Computed values

ordered Hg0.25Cd0.75Se0.25Te0.75 [R3m] | LDA | average volume per atom: 31.9 Å3/atom
Ag1 Zn1 [P-3m1] | optPBE-vdW | average volume per atom: 16.7 Å3/atom; vs observed: Ag1 Zn1 (Pm-3m): volume = 15.72 Å³/atom (diffraction)
F6 Rb1 Ta1 [Fm-3m], +2% uniaxial strain along [001] | GGA-PBEsol | average volume per atom: 26.6 Å3/atom
LaPdP [P-6m2] | r²SCAN-L | average volume per atom: 21.2 Å3/atom
B2 Ga1 N2 P1 [I-4m2], -0.5% biaxial strain in the (110) plane | r²SCAN | average volume per atom: 9.6 Å3/atom
F3 N1 O4 Sn3 [R3] | SevenNet-0 (machine-learned potential) | average volume per atom: 18.7 Å3/atom
Ga1 Pt2 Sc1 [P63/mmc] | PET-MAD-S 1.6 (machine-learned potential) | average volume per atom: 17.0 Å3/atom
Ge1 Hf1 O8 Sn2 [P2/m] | r²SCAN | average volume per atom: 11.5 Å3/atom
alpha-As2Te3 [C2/m], -4.5% uniaxial strain along [001] | SevenNet-l3i5+D3(BJ) (machine-learned potential) | average volume per atom: 27.1 Å3/atom; vs observed: unstrained As2Te3 (C2/m): volume = 28.45 Å³/atom (diffraction)
ordered In0.25Ga0.5Al0.25As [I-42m] | HSE | average volume per atom: 24.2 Å3/atom
H6 Mg1 Sr2 [P-3m1] | GGA-PBEsol | average volume per atom: 11.7 Å3/atom
P1 Se2 Y3 [C2/m] | GGA-PBEsol | average volume per atom: 22.7 Å3/atom
Ga1 Y5 [P4/mmm] | vdW-DF3-opt1 | average volume per atom: 28.0 Å3/atom
Ca1 Cs2 F6 Mg1 [Fm-3m] | PET-MAD-S 1.6 (machine-learned potential) | average volume per atom: 16.3 Å3/atom
ordered Ga0.2In0.8P0.4As0.6 [Imm2] | LDA | average volume per atom: 25.4 Å3/atom
Be1 Cd3 Se1 Te3 [R3m] | r²SCAN | average volume per atom: 30.1 Å3/atom
2H-SiC, +1.5% biaxial strain in the (11-20) plane | GGA-PBEsol | average volume per atom: 10.7 Å3/atom; vs observed: unstrained SiC (P63mc): volume = 10.34 Å³/atom (diffraction)
Heusler ScCu2In [Fm-3m], -1% biaxial strain in the (001) plane | CHGNet 0.3.0 (machine-learned potential) | average volume per atom: 16.3 Å3/atom; vs observed: unstrained ScCu2In (Fm-3m): volume = 16.09 Å³/atom (diffraction)
Ag3 Sb1 [Pmmn] | MS0 | average volume per atom: 18.8 Å3/atom; vs observed: volume = 19.03 Å³/atom (diffraction)
B82-Zr2Al [P63/mmc] | r²SCAN | average volume per atom: 20.6 Å3/atom
ordered PbHg0.5Zn0.5S2 [P3m1] | r²SCAN | average volume per atom: 28.0 Å3/atom
Hf2TaSi6 [C222] | rMS-RPBEl | average volume per atom: 15.4 Å3/atom
Ag2 F1 Na1 Po1 [P4/mmm] | GGA-PBEsol | average volume per atom: 19.9 Å3/atom
ordered Rb0.5K0.5TlBrCl [P2/m] | r²SCAN | average volume per atom: 36.1 Å3/atom